DFT results

Task: estimate the PBE+D3 result for lutetium monosilicide (LuSi) in Cmcm.
Answer: a 4.100 Å, cell parameter along the b axis 10.153 Å and lattice constant c 3.717 Å
Experimentally, it has a = 4.15, c = 3.75 Å (on the paper's own axes).

Task: estimate the HSE06 result for Na2ZnGe2Se6 in I4/mcm.
Answer: cell volume per atom 27.1 Å³/atom
When it is measured, the volume is 25.62 Å³/atom (293 K, diffraction).

Q: What does optB86b-vdW give for palladium monoselenide (PdSe) in P42/mbc?
A: The a is 11.700 Å and the lattice constant c is 7.055 Å.
Experiment gives it a = 11.565, c = 6.998 Å (153 K, diffraction).

Task: estimate the r2SCAN0 result for Heusler GaHfPd2.
Answer: a 6.355 Å

Task: estimate the HSE06 result for C15 Ir2Y.
Answer: ΔH_f -0.87 eV atom⁻¹
As measured, it has a formation enthalpy of -178 kJ/mol (give or take 0.029, by direct-synthesis calorimetry).

Q: What does PBEsol give for CdEuGeSe4 in Ama2?
A: The spin contribution to the Eu magnetic moment is 6.75 Bohr magnetons.

Task: estimate the RPBE result for FeGeO6H6 in P1.
Answer: isotropic shear modulus 38.1 GPa, orientation-averaged Young's modulus 93.4 GPa and aggregate Poisson's ratio 0.227

Task: estimate the LAK result for BaV2O8Se in Pnma.
Answer: a 14.090 Å, cell parameter along the b axis 5.406 Å and lattice constant c 9.059 Å
In experiments on it, a = 13.929, b = 5.379, c = 8.985 Å (296 K, diffraction, on the paper's own axes).

Q: What does PET-OMATPES (a learned potential that was trained on r2SCAN), at its own relaxed structure and not DFT's give for NaCl-type barium sulphide?
A: The ΔH_f is -2.47 eV atom⁻¹.
Experimentally, it has a formation enthalpy of -460 kJ/mol (298 K).

Task: estimate the vdW-DF-cx result for La3Te4 in I-43d.
Answer: a 9.558 Å
Experiment gives it a = 9.626 Å (cubic Th3P4 type, 300 K, powder XRD Rietveld).

Task: estimate the revPBE+D3 result for alpha-manganese sulphate (remark: D3 may have made this false).
Answer: ΔH_f -1.43 eV atom⁻¹
As measured, it has a formation enthalpy of -254.6 kcal/mol, or -1.8401 eV/atom (298 K, evaluated from literature data).

Task: estimate the RPBE result for the barium lanthanum zinc oxide BaLa2ZnO5 in I4/mcm.
Answer: high-frequency dielectric constant 4.74